Simulation summary

crystal & symmetry & system & functional & remark & result & experiment \\
\hline
ZrTiCu & P4/nmm & (100) surface, 4.6 Å film & r²SCAN & - & density of states within about 0.2 eV of the Fermi level 1.389 states/eV per atom & - \\
Ca4Mg & P-421c & (110) surface, 14.9 Å film & vdW-DF2 & - & density of states within about 0.2 eV of the Fermi level 1.329 states/eV per atom & - \\
trigonal Ti₃WAl₂C₂ (titanium tungsten aluminum carbide) & P3m1, no. 156 & - & r²SCAN+SOC & - & density of states within about 0.2 eV of the Fermi level 0.351 states/eV per atom & - \\
tetragonal SrCo₂Ga₂ intermetallic & P4/nmm, no. 129 & - & r²SCAN & - & density of states within about 0.2 eV of the Fermi level 0.599 states/eV per atom & - \\
cubic TiTaMoCo intermetallic & F-43m, no. 216 & (110) slab, 4.3 Å film & GGA-PBEsol & doubtful & density of states within about 0.2 eV of the Fermi level 0.895 states/eV per atom & - \\
Au2Ag & I4/mmm & (001) surface, 18.4 Å film & HSE & - & density of states within about 0.2 eV of the Fermi level 0.204 states/eV per atom & - \\
tetragonal Mg₂RhAu intermetallic & P4/mmm, no. 123 & (110) slab, 6.9 Å film & HISS+SOC & - & density of states within about 0.2 eV of the Fermi level 0.328 states/eV per atom & - \\
tetragonal HfTaC₂ (hafnium tantalum carbide) & P4/nmm, no. 129 & (100) slab, 4.8 Å film & HSE & - & density of states within about 0.2 eV of the Fermi level 0.237 states/eV per atom & - \\
tetragonal Zr₅MoRh₄ intermetallic & P4/mmm, no. 123 & (110) slab, 4.7 Å film & r²SCAN+SOC & doubtful & density of states within about 0.2 eV of the Fermi level 0.894 states/eV per atom & - \\
hexagonal La₃RhAl₃Sn₂ intermetallic & P-62m, no. 189 & (10-10) slab, 19.3 Å film & r²SCAN & - & density of states within about 0.2 eV of the Fermi level 0.454 states/eV per atom & - \\
orthorhombic PtPd₈Sn₂ intermetallic & Immm, no. 71 & (001) slab, 17.8 Å film & DFT-LDA & - & density of states within about 0.2 eV of the Fermi level 0.615 states/eV per atom & - \\
monoclinic Ti₂Te (titanium telluride) & C2/m, no. 12 & (100) slab, 14.1 Å film & vdW-DF-C09 & - & density of states within about 0.2 eV of the Fermi level 1.010 states/eV per atom & - \\
MgYAu₄Zn₂ intermetallic & - & (11-20) thin film, about 9 Å thick, with Ag for the outermost Au & r²SCAN & - & density of states within about 0.2 eV of the Fermi level 0.454 states/eV per atom & - \\
Ti2Rh & I4/mmm & - & optB86b-vdW & - & density of states within about 0.2 eV of the Fermi level 0.507 states/eV per atom; mean Fermi velocity 3.892 10⁵ m/s & - \\
tetragonal YScAs (yttrium scandium arsenide) & P4/nmm, no. 129 & - & GAM & - & density of states within about 0.2 eV of the Fermi level 0.765 states/eV per atom & - \\
tetragonal Ti₈Ta intermetallic & I4/mmm, no. 139 & (110) slab, 12.2 Å film & r²SCAN+D3(BJ) & - & density of states within about 0.2 eV of the Fermi level 1.872 states/eV per atom & - \\
orthorhombic Ta₅Co intermetallic & Cmmm, no. 65 & (010) slab, 6.6 Å film & HSE & - & density of states within about 0.2 eV of the Fermi level 0.730 states/eV per atom & - \\
tetragonal YHfSb (yttrium hafnium antimonide) & P4/nmm, no. 129 & (001) slab, 8.1 Å film & r²SCAN & doubtful & density of states within about 0.2 eV of the Fermi level 0.665 states/eV per atom & - \\
monoclinic Ru₄Ni₃ intermetallic & C2/m, no. 12 & - & DFT-LDA & - & density of states within about 0.2 eV of the Fermi level 1.112 states/eV per atom & - \\
cubic IrPtSi (iridium platinum silicide) & F-43m, no. 216 & (110) slab, 8.0 Å film & GGA-PBEsol & - & density of states within about 0.2 eV of the Fermi level 0.516 states/eV per atom & - \\
Mo4Cr & I4/m & (110) surface, 14.6 Å film & HISS & - & density of states within about 0.2 eV of the Fermi level 0.539 states/eV per atom & - \\
orthorhombic TaNbAu₂ intermetallic & Cmm2, no. 35 & - & r²SCAN & - & density of states within about 0.2 eV of the Fermi level 0.711 states/eV per atom; mean Fermi velocity 5.015 10⁵ m/s & - \\
orthorhombic Ti₅Pd intermetallic & Cmmm, no. 65 & - & r²SCAN+SOC & - & density of states within about 0.2 eV of the Fermi level 1.237 states/eV per atom & - \\
orthorhombic W₂GeSi₃(010) & Immm, no. 71 & 11.9 Å film & HSE & - & density of states within about 0.2 eV of the Fermi level 0.215 states/eV per atom & - \\
Mn3Sn & P63/mmc & - & r²SCAN & - & density of states within about 0.2 eV of the Fermi level 0.795 states/eV per atom; spin polarisation near the Fermi level -54.29 %; largest spin moment on one atom 3.856 μB & ordered moment 3 μB (for Mn, by neutron diffraction) \\
ZrPd₂Al₅ intermetallic & - & (100) thin film, about 10 Å thick (on the ordered crystal's own axes), with Cd for the outermost Al & HSE & - & density of states within about 0.2 eV of the Fermi level 0.391 states/eV per atom & - \\
tetragonal ZrCo₄Ge₆ (zirconium cobalt germanide) & I-42m, no. 121 & (001) slab, 8.5 Å film & N12 & - & density of states within about 0.2 eV of the Fermi level 0.562 states/eV per atom & - \\
tetragonal TiNbV intermetallic & P4/nmm, no. 129 & (110) slab, 6.7 Å film & SCAN+rVV10 & - & density of states within about 0.2 eV of the Fermi level 1.425 states/eV per atom & - \\
rhombohedral Ti₃W₃Al₂ intermetallic & R32, no. 155 & (10-10) slab, 6.1 Å film & HSE & - & density of states within about 0.2 eV of the Fermi level 0.584 states/eV per atom & - \\
Ag3Cu & P4/nmm & (100) surface, 5.7 Å film & GGA-PBEsol & - & density of states within about 0.2 eV of the Fermi level 0.305 states/eV per atom & - \\
hexagonal IrCo intermetallic & P-6m2, no. 187 & - & PBEsol+SOC & - & density of states within about 0.2 eV of the Fermi level 1.380 states/eV per atom; largest spin moment on one atom 1.625 μB; largest orbital moment on one atom, in size 0.066 μB & - \\
NiWP2 & P63/mmc & - & DFT-LDA & - & density of states within about 0.2 eV of the Fermi level 0.279 states/eV per atom & - \\